{"compound": "Cd5SSe4", "space_group": "I-4m2", "system": "(100) surface, 4.3 Å film", "method": "HSE", "average distance from each atom to its closest neighbor [Å]": 2.543, "distance between the top and bottom atomic planes of the slab [Å]": 2.763, "minimum nearest-neighbour distance [Å]": 2.454}
{"compound": "Mo6SnPb", "space_group": "Pm-3", "method": "AM05", "density of states within about 0.4 eV of the Fermi energy [states/eV per atom]": 0.611}
{"compound": "fergusonite GdNbO4", "method": "DD-PBE0", "theoretical width of the largest electronic gap close to EF [eV]": 5.405, "theoretical occupied-unoccupied gap [eV]": 5.405, "largest on-site spin moment [Bohr magnetons]": 6.931, "measured": "band gap = 4.93 eV (monoclinic fergusonite, powder, UV-vis diffuse reflectance)"}
{"compound": "Cu2Cr3SbSe8", "space_group": "R-3m", "system": "neutral O(i) defect, periodic cell with 28 atoms", "method": "r²SCAN", "density of states within about 0.4 eV of the Fermi energy [states/eV per atom]": 0.255, "spin polarization near the Fermi level [%]": 23.11, "net μ_spin per cell [Bohr magnetons]": 16.88, "largest on-site spin moment [Bohr magnetons]": 3.038}
{"compound": "BaRhCu2", "space_group": "R3m", "method": "r²SCAN", "remark": "doubtful: the average over energy may be far from the value at the Fermi level itself, and can even change the other way", "density of states within about 0.4 eV of the Fermi energy [states/eV per atom]": 0.534}
{"compound": "Ta4FePt(101) slab", "space_group": "P4/mcc", "system": "thickness t = 3.9 Å", "method": "EAM (force field)", "surface energy per unit area [J m⁻²]": 2.2}
{"compound": "Nb2TiGe2", "space_group": "P4/mbm", "method": "MS1", "density of states within about 0.4 eV of the Fermi energy [states/eV per atom]": 0.381}
{"compound": "GdSeO3Cl(010) slab", "space_group": "Pnma", "system": "thickness t = 7.0 Å", "method": "GGA-PBEsol", "average distance from each atom to its closest neighbor [Å]": 1.966, "distance between the top and bottom atomic planes of the slab [Å]": 6.030, "minimum nearest-neighbour distance [Å]": 1.697}
{"compound": "Fe3Co2Pt3Ni4", "space_group": "Pm", "method": "HSE", "density of states within about 0.4 eV of the Fermi energy [states/eV per atom]": 0.244, "spin polarization near the Fermi level [%]": -20.61, "largest on-site spin moment [Bohr magnetons]": 3.526}
{"compound": "Hf2ZrTiTe8", "system": "neutral V(Te) defect (next to 2 Hf and 1 Ti) in a sheet, supercell size: 36 atoms, reference: pure elements", "method": "r²SCAN+SOC", "remark": "doubtful: it includes the strain energy of another functional's geometry", "defect formation energy [eV]": 2.3}
{"compound": "Ga4PAs3", "space_group": "P3m1", "system": "neutral P-on-As antisite (site 2 of 6), 48-atom cell", "method": "TPSSh", "theoretical width of the largest electronic gap close to EF [eV]": 1.310, "theoretical occupied-unoccupied gap [eV]": 1.310, "measured": "Ga4PAs3 (alloy, F-43m): band gap = 1.72 eV (film, photoluminescence)"}
{"compound": "Rb2KNb3O9", "space_group": "P3m1", "method": "SevenNet-0+D3(BJ) (machine-learned potential)", "ΔHf [eV/atom]": -2.5}
{"compound": "KTlTe2", "space_group": "I4/mcm", "method": "HISS", "theoretical width of the largest electronic gap close to EF [eV]": 1.061, "theoretical occupied-unoccupied gap [eV]": 1.061}
{"compound": "RhPdNiAl", "space_group": "F-43m", "method": "DFT-LDA", "theoretical VBM–CBM gap [eV]": 0.0}
{"compound": "RbFeS2O8", "space_group": "P-3", "system": "neutral O vacancy (2-fold site), 36-atom cell", "method": "HSE", "remark": "not the ground state", "average displacement of first-nearest-neighbor atoms away from the defect site [Å]": -0.327, "maximum host-atom displacement [Å]": 0.530}
{"compound": "HfZr4NbN6", "space_group": "P3m1", "system": "Se(N) defect (site 6 of 6), substituted fraction x = 1/18", "method": "HSE", "substitutional energy [eV]": 3.2}
{"compound": "TaTiCo3Ru3", "space_group": "Pm", "method": "vdW-DF-C09", "density of states within about 0.4 eV of the Fermi energy [states/eV per atom]": 1.247}
{"compound": "La2Zr2BiSb", "space_group": "Fmm2", "method": "r²SCAN", "cell volume per atom [Å3/atom]": 29}
{"compound": "VNi2Al(110) slab", "space_group": "P4/mmm", "system": "thickness t = 3.7 Å", "method": "PET-OMat-S (machine-learned potential)", "surface energy per unit area [J m⁻²]": 2.1}
{"compound": "MgZnGa4O8", "space_group": "R3m", "system": "neutral Ga(Mg) defect, supercell size: 56 atoms, reference: pure elements", "method": "GGA-PBEsol", "defect formation energy [eV]": 2.8}
{"compound": "MgLaCu2", "system": "(10-10)-oriented film, around 8 Å in thickness", "method": "PBEsol+SOC", "theoretical VBM–CBM gap [eV]": 0.0}
{"compound": "ZnPS3", "space_group": "R-3", "method": "rev-vdW-DF2", "theoretical VBM–CBM gap [eV]": 2.0, "measured": "ZnPS3 (C2/m): band gap = 3.3 eV (optical absorption)"}
{"compound": "zinc blende ZnS", "system": "Sn(Zn) defect, substituted fraction x = 1/16", "method": "sX-LDA", "theoretical width of the largest electronic gap close to EF [eV]": 1.522, "theoretical occupied-unoccupied gap [eV]": 1.522, "measured": "undoped ZnS (cubic, F-43m): band gap = 3.68 eV (298 K)"}
{"compound": "TiCu6Al6", "space_group": "C2/m", "system": "neutral Cu(Al) defect (site 1 of 3), supercell size: 26 atoms, reference: pure elements", "method": "r²SCAN", "defect formation energy [eV]": 0.7}